- spinel LiTi2O4 (space group Fd-3m): r2SCAN meta-GGA cell length a 8.383 Å [expt.: a = 8.405 Å (spinel, powder X-ray diffraction)]
- RuTiO₄ (space group P4̄2₁m, No. 113), V_Ru⁰ center, 24-site supercell, all Δμ = 0 relative to the elemental phases: AM05 (remark: doubtful: it includes the strain energy of another functional's geometry) defect formation energy 4.13 eV
- Li3MgAg4 (space group Im-3m): DFT (PBE) ρ 5.890 g/cc, avg. NN distance r_NN 2.794 Å, cell length a 6.453 Å, average distance from Mg to its 8 nearest neighbors 2.794 Å, average distance from Li to its 8 nearest neighbors 2.794 Å
- (100) Ti₂SiGe surface (space group C2/m, No. 12), slab thickness = 8.7 Å: r2SCAN meta-GGA electronic density of states near the Fermi level (within about 0.2 eV) 0.666 states/eV per atom
- AuBr (space group P4₂/ncm, No. 138), 2D form, 1 layer thick: PBE+D3(BJ) ionization potential 5.34 eV
- AlH₃ (space group Fd3̄m, No. 227): PET-OMat-S (machine-learned potential) average volume per atom 11.7 Å^3/atom [expt.: AlH3 (Pnnm): volume = 9.52 Å³/atom (293 K, diffraction)]
- MoSi₃C₄ (space group Cm, No. 8), P_Si center (site 5 of 6), 1 out of 12: DFT (PBEsol) (remark: doubtful: it includes the strain energy of another functional's geometry) substitution energy E_sub 0.95 eV
- Al₂CuRu (space group Cmme, No. 67): MACE-MPA-0 (machine-learned potential) Voigt–Reuss–Hill shear modulus 60.06 GPa, Young's modulus E in the Hill approximation 160.3 GPa, Poisson's ratio from the Hill-averaged bulk and shear moduli 0.335, polycrystalline longitudinal elastic wave velocity v_l 6.007 km s⁻¹, aggregate shear-wave velocity V_S 2.993 km s⁻¹, Debye temperature Θ_D from the average sound velocity 419.5 K
- In₄N₃P (space group P4̄3m, No. 215), V_P⁰ center, 32-site supercell, all Δμ = 0 relative to the elemental phases: DFT-LDA (remark: doubtful: it includes the strain energy of another functional's geometry) defect formation energy 1.30 eV
- Pb₂SeTe (space group R3̄m, No. 166), Oᵢ⁰ center, 28-site supercell, all Δμ = 0 relative to the elemental phases: DFT (PBEsol) (remark: doubtful) defect formation energy -0.59 eV
- TaP (space group I4₁md, No. 109): PET-OMAD-S (machine-learned potential) average volume per atom 15.4 Å^3/atom
- AuMg₃ (space group P6₃/mmc, No. 194): DFT (PBEsol) formation energy per atom -0.40 eV atom⁻¹
- (100) Al₂NiTa surface (space group I4̄m2, No. 119), slab thickness = 9.4 Å: DFT-LDA surface energy 2.09 J/m²
- α-GeTe (space group R3m), (11-20) surface, 16.9 Å film: DFT (PBE) avg. NN distance r_NN 2.802 Å, slab thickness between the outermost nuclei 15.03 Å, separation of the closest pair of atoms 2.774 Å
- Cs₂ClI (space group R3̄m, No. 166), Clᵢ⁰ center, 28-atom simulation cell: PBEsol0 theoretical largest gap near E_F 4.139 eV, theoretical HOMO-LUMO energy gap ΔE_HL 1.119 eV, total magnetic moment per cell 1 μB, largest on-site spin moment 0.275 μB
- (0001) hexagonal close-packed Rh surface, slab thickness = 10.8 Å: DFT (PBEsol) electronic density of states near the Fermi level (within about 0.2 eV) 1.672 states/eV per atom